First-principles data

Q: What does PET-OMAD-S (machine-learned potential) give for ZrHfCN (space group No. 123)?
A: The bulk modulus is 237 GPa.

Q: What does r2SCAN give for GaBNP (space group Pmc21) (-2.4% uniaxial strain along [100])?
A: The volume is 11.6 Å³ per atom.

Task: estimate the r2SCAN+rVV10 result for HfSe (space group No. 187).
Answer: density of states within about 0.2 eV of the Fermi level 0.067 states/eV per atom

Q: What does PBEsol give for HgAg2SiSeTe3 (space group No. 8)?
A: The lattice constant a is 8.745 Å, the lattice constant b is 8.754 Å, the lattice constant c is 7.425 Å, the density is 6.484 g/cm³, the mean distance to the nearest neighbour is 2.524 Å and the β of the conventional cell is 125.3 °.

Q: What does r2SCAN+SOC give for Y3SbBi2 (space group No. 164)?
A: The volume is 30.9 Å³ per atom.

Task: estimate the PET-MAD-S 1.6 (machine-learned potential) result for GaPt2Ti (space group No. 194).
Answer: volume 16.1 Å³ per atom

Q: What does SevenNet-0 (machine-learned potential) give for Al2ScYN4 (space group No. 160)?
A: The lowest optical phonon at the zone centre (negative if imaginary) is 78.77 cm⁻¹.

Q: What does r2SCAN give for chalcopyrite MgSiAs2 (space group I-42d)?
A: The lowest optical phonon at the zone centre (negative if imaginary) is 85.98 cm⁻¹, the mean lattice thermal conductivity at 300 K is 21.88 W/(m K), the lattice thermal conductivity across the c axis at 300 K is 21.84 W/(m K), the lattice thermal conductivity along the c axis at 300 K is 21.94 W/(m K) and the mean lattice thermal conductivity at 300 K with a single isotope of each element is 22.14 W/(m K).

Task: estimate the HSE06 result for MoPt2 (space group Immm) (-3% uniaxial strain along [010]).
Answer: lowest optical phonon at the zone centre (negative if imaginary) 118.8 cm⁻¹

Task: estimate the PBEsol result for CdZn3S4 (space group R3m) (at 0.5 GPa).
Answer: computed smallest direct gap 1.508 eV
As measured, Cd0.25Zn0.75S (alloy, P63mc) has a band gap of 3.2 eV (film, optical absorption).

Q: What does PBEsol give for Ga3In2N2As3 (space group No. 44)?
A: The volume is 19.4 Å³ per atom.

Task: estimate the LDA result for In6NP4As (space group No. 146) ((0001) biaxial strain, ε = +1%).
Answer: computed band gap 0.00 eV

Q: What does HSE06 give for HfSn2 (space group I4/mcm)?
A: The lowest optical phonon at the zone centre (negative if imaginary) is 56.72 cm⁻¹.

Q: What does LDA give for inverse Heusler SnRuMn2 ((111) biaxial strain, ε = -1%)?
A: The density of states within about 0.2 eV of the Fermi level is 1.663 states/eV per atom, the mean Fermi velocity is 1.359 10⁵ m/s, the spin polarisation near the Fermi level is -20.53 % and the largest spin moment on one atom is 3.053 μB.

Task: estimate the HSE06 result for Ga2Al2Sb3P7 (space group Imm2).
Answer: volume 23.5 Å³ per atom

Task: estimate the r2SCAN result for LuLa3O6 (space group No. 156) ([0001] axis strained uniaxially by +1.2%).
Answer: mean transverse strain -0.296 %

Task: estimate the r2SCAN result for PbSn2SiO8 (space group No. 12).
Answer: bulk modulus 201 GPa

Q: What does BEEF-vdW give for AlHgSI (space group No. 156)?
A: The hole mass (harmonic mean over directions) is 0.668 m_e.

Task: estimate the SCAN+rVV10 result for chalcopyrite CdSiAs2 ([110]–[001] shear strain: +1.5%).
Answer: energy relative to the unstrained cell 0.413 meV/atom and shear stress 0.680 GPa

Task: estimate the HSE06 result for β-MoZnO4 ([001] axis strained uniaxially by +3%).
Answer: lowest optical phonon at the zone centre (negative if imaginary) 73.40 cm⁻¹

Q: What does r2SCAN give for KCsMg2As2 (space group P4mm)?
A: The volume is 29.5 Å³ per atom.

Task: estimate the HSE06+D3(BJ) result for Sn3S4Se2 (space group No. 12) ([010] axis strained uniaxially by -1.5%).
Answer: computed smallest direct gap 1.916 eV, energy relative to the unstrained cell 2.050 meV/atom and uniaxial stress, positive in tension -1.937 GPa

Task: estimate the HSEsol result for YLaCd4 (space group No. 216) (lattice parameters set to Mg4LaY values).
Answer: computed band gap 0.00 eV

Task: estimate the r2SCAN result for Cu2Ni3Y (space group No. 191) (+1.5% (0001) biaxial strain, out-of-plane dimension fixed).
Answer: density of states within about 0.2 eV of the Fermi level 0.678 states/eV per atom, energy relative to the unstrained cell 6.319 meV/atom and mean in-plane stress, positive in tension 4.729 GPa

Q: What does HSE06 give for ordered Mg0.5Zn0.5O (space group No. 123) (under 5 GPa pressure)?
A: The computed band gap is 3.50 eV.
As measured, Mg0.5Zn0.5O (alloy, P63mc) has a band gap of 4.5 eV (film).

Task: estimate the PBEsol result for Zr3Zn2In (space group P4/mmm).
Answer: density of states within about 0.2 eV of the Fermi level 0.805 states/eV per atom, shear modulus (Hill average) 47.96 GPa, Young's modulus (Hill average) 125.4 GPa, elastic constant C11 144.7 GPa, elastic constant C12 88.05 GPa and elastic constant C13 89.61 GPa

Q: What does PBEsol give for Sc3AsS2 (space group No. 71)?
A: The volume is 18.0 Å³ per atom.

Q: What does PBEsol give for Al2GaInSb4 (space group No. 115)?
A: The formation energy is -0.10 eV per atom.

Q: What does rVV10 give for ErHAt2 (space group No. 194)?
A: The density of states within about 0.2 eV of the Fermi level is 1.150 states/eV per atom, the spin polarisation near the Fermi level is -82.20 % and the largest spin moment on one atom is 2.703 μB.

Q: What does PBEsol give for MgAgSe2O6 (space group C2/m) (+1.2% uniaxial strain along [100])?
A: The volume is 14.7 Å³ per atom.

Task: estimate the PBEsol+SOC result for NiIrZrSi2 (space group No. 119) (lattice parameters set to ZrCoNiSi2 values).
Answer: density of states within about 0.2 eV of the Fermi level 0.536 states/eV per atom

Task: estimate the r2SCAN result for LuNbO4 (space group P4/nbm).
Answer: formation energy -3.42 eV per atom